Relaxed structures from a DFT study of Sb on Zn's site in ZnSe (F-43m)

They can include metastable forms and reference structures, such as a clean host or a free molecule. Learned potentials proposed many of the starting structures, and made any amorphous part.

A periodic cell (SbSe27Zn26, charge -1), relaxed in r2SCAN:
54
Lattice="-8.4998 0 8.4998 0 8.4998 8.4998 -8.4998 8.4998 0" pbc="T T T"
Zn -5.698 5.749 0.077
Zn -5.649 2.872 2.846
Zn -8.415 5.75 2.79
Zn -2.965 0.204 2.92
Se -4.231 4.309 4.263
Se -7.064 7.127 4.282
Se -9.925 9.991 4.287
Zn -5.571 0.204 5.53
Zn -2.78 2.973 5.713
Zn -5.653 5.724 5.694
Zn -8.511 8.534 5.67
Se -7.095 4.289 7.067
Se -9.939 7.1 7.054
Se -4.231 7.14 7.091
Se -7.085 9.95 7.068
Se -12.706 9.992 7.069
Se -9.861 12.88 7.135
Zn -5.76 2.803 8.459
Zn -8.505 5.713 8.488
Zn -11.324 8.532 8.482
Zn -5.664 8.55 8.503
Zn -8.497 11.347 8.498
Zn -2.929 5.701 8.553
Sb -8.219 16.013 8.762
Se -15.642 9.811 9.849
Se -9.923 4.289 9.899
Se -12.71 7.126 9.93
Se -7.086 7.12 9.909
Se -9.925 9.947 9.908
Se -4.261 10.009 9.882
Se -12.843 12.67 9.893
Se -7.065 12.701 9.925
Se -10.356 15.387 10.365
Zn -8.533 2.801 11.235
Zn -11.297 5.723 11.342
Zn -5.686 5.669 11.309
Zn -14.163 8.545 11.33
Zn -8.491 8.551 11.332
Zn -11.341 11.382 11.35
Se -7.112 10.009 12.736
Se -15.601 12.67 12.652
Se -9.902 12.769 12.742
Se -12.783 15.614 12.708
Se -9.903 7.141 12.764
Se -12.73 9.925 12.761
Zn -8.444 5.7 14.068
Zn -11.37 14.173 14.12
Zn -11.251 8.629 14.243
Zn -14.139 11.382 14.15
Zn -8.607 11.38 14.207
Se -15.12 15.377 15.129
Se -12.747 12.768 15.59
Se -9.843 9.954 15.654
Zn -11.286 11.381 16.888

A periodic cell (SbSe27Zn26, charge +2, net moment 1 μB), relaxed in DD-RSH-CAM:
54
Lattice="-8.4998 0 8.4998 0 8.4998 8.4998 -8.4998 8.4998 0" pbc="T T T"
Zn -2.902 2.906 0.084
Zn -5.601 5.606 0.06
Zn -5.665 2.85 2.833
Zn -2.845 5.667 2.842
Zn -2.915 0.083 2.916
Zn -0.084 2.909 2.906
Zn -8.437 5.606 2.899
Zn -5.607 8.432 2.893
Se -4.248 4.245 4.251
Se -7.088 7.086 4.263
Se -9.913 9.912 4.272
Zn -5.585 0.083 5.584
Zn -8.413 2.905 5.597
Zn -0.066 5.603 5.597
Zn -2.893 8.427 5.607
Zn -2.834 2.847 5.667
Zn -11.315 5.687 5.684
Zn -5.657 5.667 5.656
Zn -8.499 8.503 5.69
Zn -5.684 11.318 5.684
Se -7.083 4.272 7.086
Se -9.913 7.085 7.087
Se -4.263 7.084 7.089
Se -12.729 9.912 7.087
Se -7.086 9.912 7.088
Se -9.908 12.741 7.092
Zn -5.594 2.909 8.417
Zn -2.902 5.602 8.435
Zn -8.5 5.696 8.5
Zn -11.311 8.502 8.5
Zn -5.689 8.503 8.499
Zn -8.499 11.316 8.5
Sb -8.493 16.976 8.507
Se -9.914 4.271 9.915
Se -12.738 7.086 9.911
Se -7.085 7.085 9.914
Se -9.912 9.912 9.913
Se -4.27 9.913 9.914
Se -12.752 12.743 9.94
Se -7.09 12.743 9.909
Se -15.506 10.011 9.994
Se -10.04 15.489 10.036
Zn -5.684 5.687 11.316
Zn -8.5 8.503 11.309
Zn -11.315 11.318 11.316
Se -9.911 7.085 12.735
Se -7.085 9.913 12.727
Se -15.561 12.742 12.748
Se -12.747 9.93 12.752
Se -9.935 12.741 12.755
Se -12.748 15.555 12.751
Se -9.981 9.995 15.517
Se -15.464 15.489 15.458
Se -12.744 12.741 15.563

A periodic cell (SbSe27Zn26, charge +1), relaxed in DD-RSH-CAM:
54
Lattice="-8.4998 0 8.4998 0 8.4998 8.4998 -8.4998 8.4998 0" pbc="T T T"
Zn -2.828 2.843 0.077
Zn -5.695 2.925 2.805
Zn -0.067 2.904 2.889
Zn -8.537 5.642 2.901
Zn -5.625 8.5 2.873
Zn -2.968 0.112 2.96
Se -4.253 4.283 4.246
Se -7.107 7.111 4.236
Se -9.927 9.947 4.283
Zn -5.539 0.115 5.534
Zn -5.672 5.709 5.645
Zn -8.421 2.844 5.67
Zn -2.818 2.91 5.68
Zn -11.309 5.663 5.69
Zn -8.505 8.524 5.682
Zn -2.821 8.451 5.678
Zn -5.655 11.316 5.686
Se -7.076 4.289 7.083
Se -9.913 7.095 7.087
Se -4.263 7.093 7.101
Se -12.713 9.949 7.072
Se -7.091 9.929 7.097
Se -9.897 12.812 7.103
Zn -5.608 2.906 8.431
Zn -14.096 5.641 8.464
Zn -2.915 5.627 8.503
Zn -8.496 5.704 8.504
Zn -11.316 8.524 8.495
Zn -5.683 8.519 8.509
Zn -8.499 11.36 8.501
Sb -8.376 16.74 8.626
Se -9.915 4.288 9.923
Se -12.76 7.11 9.893
Se -7.075 7.089 9.924
Se -9.902 9.929 9.91
Se -4.292 9.951 9.93
Se -7.113 12.836 9.887
Se -15.505 10.066 9.989
Se -12.759 12.712 9.954
Se -10.228 15.472 10.181
Zn -11.351 5.708 11.329
Zn -5.676 5.67 11.326
Zn -8.49 8.519 11.316
Zn -11.313 11.316 11.346
Se -9.897 7.093 12.738
Se -7.069 9.951 12.708
Se -15.548 12.712 12.742
Se -12.71 9.9 12.789
Se -9.913 12.693 12.808
Se -12.741 15.526 12.761
Zn -8.495 5.629 14.089
Se -15.318 15.476 15.277
Se -12.691 12.692 15.586
Se -9.847 9.877 15.65

A periodic cell (SbSe27Zn26, net moment 1 μB), relaxed in DD-RSH-CAM:
54
Lattice="-8.4998 0 8.4998 0 8.4998 8.4998 -8.4998 8.4998 0" pbc="T T T"
Sb -8.048 7.858 0.442
Zn -5.7 2.929 2.794
Zn -0.08 2.905 2.83
Zn -2.977 0.145 2.905
Zn -8.536 5.641 2.909
Se -4.263 4.308 4.231
Se -7.111 7.128 4.237
Se -9.942 9.969 4.263
Zn -5.585 0.148 5.516
Zn -5.682 5.728 5.648
Zn -2.826 2.936 5.665
Zn -8.52 8.54 5.664
Se -7.106 4.296 7.044
Se -9.933 7.105 7.061
Se -4.263 7.128 7.069
Se -7.099 9.949 7.072
Se -12.728 9.971 7.051
Se -9.905 12.839 7.089
Zn -5.662 2.908 8.412
Zn -14.08 5.638 8.458
Zn -8.51 5.704 8.483
Zn -2.928 5.671 8.488
Zn -11.328 8.54 8.474
Zn -5.681 8.537 8.493
Zn -8.51 11.373 8.483
Se -9.947 4.295 9.888
Se -12.755 7.127 9.884
Se -7.093 7.108 9.9
Se -9.92 9.948 9.895
Se -4.292 9.997 9.887
Se -12.783 12.724 9.918
Se -7.117 12.83 9.875
Se -15.491 10.071 9.997
Se -10.254 15.435 10.216
Zn -11.343 5.727 11.313
Zn -5.692 5.68 11.303
Zn -8.5 8.537 11.313
Zn -11.339 11.344 11.339
Zn -14.125 8.529 11.368
Se -9.922 7.128 12.733
Se -7.106 9.997 12.702
Se -15.577 12.723 12.711
Se -12.77 15.57 12.723
Se -12.703 9.909 12.79
Se -9.924 12.698 12.803
Zn -8.504 5.671 14.069
Zn -11.343 14.177 14.148
Zn -11.246 8.57 14.247
Zn -14.154 11.343 14.154
Zn -8.549 11.286 14.24
Se -15.271 15.435 15.24
Se -12.688 12.696 15.567
Se -9.773 9.814 15.722
Zn -11.254 11.286 16.945

A periodic cell (SbSe27Zn26, charge -1), relaxed in DD-RSH-CAM:
54
Lattice="-8.4998 0 8.4998 0 8.4998 8.4998 -8.4998 8.4998 0" pbc="T T T"
Zn -2.772 2.804 0.073
Zn -5.746 2.969 2.803
Zn -8.549 5.696 2.995
Zn -2.967 0.213 3.082
Se -4.263 4.3 4.231
Se -7.055 7.161 4.228
Se -9.843 10.028 4.268
Zn -2.848 2.869 5.645
Zn -5.698 5.707 5.65
Zn -5.62 0.152 5.651
Zn -11.301 5.653 5.686
Zn -8.486 8.543 5.666
Zn -8.458 2.753 5.824
Se -9.861 12.7 7.004
Se -7.049 4.274 7.103
Se -9.891 7.108 7.083
Se -4.303 7.133 7.054
Se -7.049 9.942 7.098
Se -12.731 9.994 7.103
Zn -2.542 5.955 8.255
Zn -14.113 5.689 8.439
Zn -8.472 5.699 8.502
Zn -11.321 8.543 8.479
Zn -5.665 8.522 8.537
Zn -8.495 11.347 8.496
Sb -8.866 16.056 8.513
Zn -14.114 11.425 8.615
Se -15.589 9.969 9.781
Se -12.607 12.845 9.802
Se -9.893 4.29 9.936
Se -12.758 7.125 9.887
Se -9.898 9.933 9.924
Se -7.166 12.889 9.884
Se -7.05 7.084 9.953
Se -4.301 9.982 9.973
Se -10.508 15.284 10.59
Zn -14.215 8.633 11.231
Zn -16.879 11.345 11.242
Zn -11.341 5.728 11.312
Zn -8.492 8.51 11.339
Zn -11.343 11.415 11.303
Zn -14.02 14.161 11.283
Se -12.711 9.92 12.714
Se -7.091 9.976 12.731
Se -15.475 12.721 12.669
Se -9.906 7.091 12.756
Se -9.88 12.623 12.89
Se -12.79 15.584 12.874
Zn -16.953 14.086 14.044
Zn -14.115 11.331 14.147
Zn -11.325 8.533 14.181
Se -15.374 15.459 15.28
Se -12.679 12.682 15.618
Se -9.858 9.766 15.741

A periodic cell (SbSe27Zn26, charge -2, net moment 1 μB), relaxed in DD-RSH-CAM:
54
Lattice="-8.4998 0 8.4998 0 8.4998 8.4998 -8.4998 8.4998 0" pbc="T T T"
Zn -8.433 5.871 2.701
Zn -5.665 2.879 2.823
Zn -3.048 0.254 3.071
Se -4.231 4.285 4.241
Se -7.022 7.142 4.242
Se -9.863 10.008 4.261
Zn -8.487 8.517 5.641
Zn -2.816 2.876 5.671
Zn -5.658 5.703 5.67
Zn -5.741 0.145 5.752
Se -4.226 7.144 7.032
Se -9.869 12.724 7.047
Se -7.055 4.267 7.067
Se -9.906 7.094 7.052
Se -7.039 9.918 7.058
Se -12.729 9.98 7.101
Zn -11.208 2.816 8.422
Zn -2.625 5.918 8.409
Zn -8.463 5.695 8.473
Zn -11.329 8.515 8.477
Zn -5.623 8.514 8.503
Zn -8.467 11.328 8.476
Zn -14.198 11.345 8.579
Sb -8.886 15.791 8.93
Se -15.649 9.872 9.784
Se -12.707 12.763 9.805
Se -9.893 4.291 9.907
Se -12.753 7.097 9.894
Se -7.041 7.094 9.918
Se -9.893 9.914 9.902
Se -4.246 10.005 9.886
Se -7.046 12.732 9.883
Se -10.79 15.177 10.811
Zn -8.403 2.827 11.225
Zn -14.198 8.621 11.249
Zn -11.311 5.724 11.321
Zn -8.471 8.515 11.336
Zn -11.306 11.431 11.301
Zn -14.045 14.17 11.293
Se -12.685 9.93 12.699
Se -7.091 9.979 12.738
Se -15.519 12.726 12.678
Se -9.803 12.731 12.739
Se -9.881 7.096 12.765
Se -12.918 15.625 12.933
Zn -14.107 11.336 14.121
Zn -16.926 14.131 14.119
Zn -11.286 14.168 14.061
Zn -11.236 8.624 14.208
Zn -8.557 11.324 14.229
Se -12.662 12.72 15.541
Se -15.47 15.52 15.482
Se -9.763 9.847 15.682
Zn -14.109 14.13 16.938

A periodic cell (SbSe27Zn26, charge -1, net moment 2 μB), relaxed in DD-RSH-CAM:
54
Lattice="-8.4998 0 8.4998 0 8.4998 8.4998 -8.4998 8.4998 0" pbc="T T T"
Zn -5.667 2.936 2.809
Zn -8.496 5.68 2.87
Zn -3.009 0.248 3.02
Se -4.227 4.314 4.246
Se -7.068 7.129 4.231
Se -9.879 10.015 4.278
Zn -5.603 0.206 5.619
Zn -11.317 5.683 5.637
Zn -8.52 2.816 5.75
Zn -2.789 2.94 5.687
Zn -5.653 5.731 5.667
Zn -8.495 8.529 5.655
Se -7.057 4.29 7.073
Se -9.906 7.106 7.071
Se -4.216 7.13 7.082
Se -7.063 9.939 7.076
Se -12.696 10.016 7.095
Se -9.867 12.826 7.095
Zn -11.221 2.818 8.442
Zn -14.09 5.679 8.435
Zn -5.73 2.819 8.535
Zn -8.477 5.698 8.49
Zn -2.862 5.683 8.514
Zn -11.321 8.536 8.484
Zn -5.642 8.531 8.506
Zn -8.479 11.367 8.492
Sb -8.693 15.882 8.736
Se -15.651 9.859 9.809
Se -9.897 4.286 9.912
Se -12.74 7.118 9.898
Se -7.056 7.107 9.919
Se -9.894 9.944 9.909
Se -4.263 10.016 9.892
Se -12.788 12.702 9.903
Se -7.072 12.816 9.884
Se -10.553 15.28 10.564
Zn -8.431 2.82 11.237
Zn -11.305 5.73 11.318
Zn -8.47 8.538 11.333
Zn -14.196 8.597 11.265
Zn -11.327 11.365 11.343
Zn -14.126 14.184 11.331
Se -12.72 9.899 12.741
Se -7.08 10.015 12.713
Se -15.553 12.717 12.699
Se -9.882 7.119 12.753
Se -9.883 12.7 12.805
Se -12.813 15.618 12.827
Zn -8.42 5.685 14.105
Zn -14.126 11.344 14.139
Zn -11.244 8.597 14.215
Se -15.299 15.536 15.317
Se -12.681 12.714 15.567
Se -9.787 9.851 15.677

A periodic cell (SbSe27Zn26, charge -1), relaxed in DD-RSH-CAM:
54
Lattice="-8.4998 0 8.4998 0 8.4998 8.4998 -8.4998 8.4998 0" pbc="T T T"
Zn -5.686 2.952 2.806
Zn -8.488 5.752 2.861
Zn -3.008 0.259 3.024
Se -4.229 4.316 4.244
Se -7.06 7.138 4.253
Se -9.883 10.025 4.286
Zn -5.586 0.218 5.606
Zn -2.792 2.944 5.696
Zn -5.655 5.73 5.67
Zn -8.497 8.535 5.66
Zn -8.529 2.802 5.783
Se -7.062 4.289 7.076
Se -9.91 7.109 7.068
Se -4.235 7.136 7.078
Se -7.063 9.94 7.078
Se -12.706 10.021 7.106
Se -9.86 12.82 7.107
Zn -14.073 5.682 8.443
Zn -11.214 2.818 8.461
Zn -5.76 2.815 8.549
Zn -8.477 5.705 8.49
Zn -2.841 5.749 8.503
Zn -11.322 8.537 8.483
Zn -5.647 8.534 8.509
Zn -8.483 11.341 8.491
Sb -8.66 15.837 8.648
Se -15.711 9.822 9.79
Se -9.901 4.302 9.918
Se -12.742 7.125 9.901
Se -7.054 7.108 9.924
Se -9.897 9.939 9.913
Se -4.276 10.025 9.903
Se -12.785 12.702 9.883
Se -7.098 12.83 9.866
Se -10.538 15.306 10.555
Zn -8.438 2.828 11.234
Zn -11.309 5.743 11.325
Zn -8.469 8.537 11.334
Zn -14.221 8.587 11.256
Zn -11.332 11.37 11.344
Zn -14.121 14.174 11.324
Se -12.717 9.892 12.741
Se -7.087 10.018 12.722
Se -15.552 12.705 12.691
Se -9.882 7.125 12.758
Se -9.864 12.69 12.804
Se -12.802 15.614 12.82
Zn -8.434 5.684 14.098
Zn -14.123 11.341 14.136
Zn -11.308 14.171 14.132
Zn -11.237 8.581 14.24
Se -15.246 15.484 15.263
Se -12.666 12.696 15.569
Se -9.764 9.798 15.746

A periodic cell (SbSe27Zn26, atomic moments summing to 0.5 μB), relaxed in r2SCAN with forces of up to 0.14 eV/Å left:
54
Lattice="-8.4998 0 8.4998 0 8.4998 8.4998 -8.4998 8.4998 0" pbc="T T T"
Zn -2.846 2.915 0.086
Zn -5.668 2.93 2.84
Zn -8.496 5.67 2.926
Zn -2.915 0.136 2.984
Se -4.235 4.306 4.272
Se -7.079 7.127 4.261
Se -9.894 9.988 4.286
Zn -5.522 0.134 5.597
Zn -8.42 2.911 5.659
Zn -2.805 2.915 5.7
Zn -11.311 5.678 5.695
Zn -5.667 5.723 5.682
Zn -8.502 8.54 5.681
Se -7.054 4.285 7.114
Se -9.908 7.108 7.099
Se -4.253 7.118 7.111
Se -7.079 9.946 7.104
Se -12.718 9.991 7.112
Se -9.892 12.817 7.116
Sb -0.425 7.895 8.084
Zn -2.915 5.646 8.539
Zn -14.077 5.67 8.51
Zn -8.492 5.705 8.513
Zn -11.325 8.541 8.504
Zn -5.671 8.542 8.525
Zn -8.493 11.377 8.512
Zn -14.233 11.299 8.56
Se -15.687 9.85 9.817
Se -12.742 7.125 9.927
Se -7.068 7.103 9.939
Se -9.901 9.948 9.925
Se -12.798 12.708 9.928
Se -7.088 12.828 9.916
Se -9.891 4.287 9.953
Se -4.263 9.964 9.953
Se -10.234 15.423 10.269
Zn -11.322 5.723 11.34
Zn -8.481 8.543 11.334
Zn -14.242 8.575 11.262
Zn -16.946 11.299 11.271
Zn -11.349 11.343 11.342
Zn -14.162 14.172 11.348
Se -12.787 9.906 12.721
Se -7.051 9.961 12.744
Se -15.581 12.709 12.711
Se -9.892 7.118 12.753
Se -9.922 12.721 12.782
Se -12.733 15.567 12.774
Zn -8.468 5.649 14.097
Zn -11.374 8.524 14.13
Zn -14.165 11.345 14.157
Se -15.237 15.424 15.278
Se -10.033 10.101 15.475
Se -12.722 12.721 15.584
